Simulation summary

Crystal, Symmetry, Case, Method, Result, observed
X2-Y2SiO5, C2/c, -, HSE06+D3, volume 13 Å³/atom, volume 13.32 Å³/atom (diffraction)
orthorhombic copper germanate, -, geometry from r2SCAN+U with rVV10 dispersion, "r²SCAN+U+rVV10 with independent particles and r²SCAN+U+rVV10's gap, at long wavelengths", refractive index 1.98; birefringence 0.157, -
Sm2Mn3Sb4S12, C2/m, -, AM05, volume 21 Å³/atom, "volume 22.05 Å³/atom (293 K, diffraction)"
Lu, P63/mmc, -, vdW-DF2, bulk modulus 46 GPa, bulk modulus 47.6 GPa (CRC handbook value)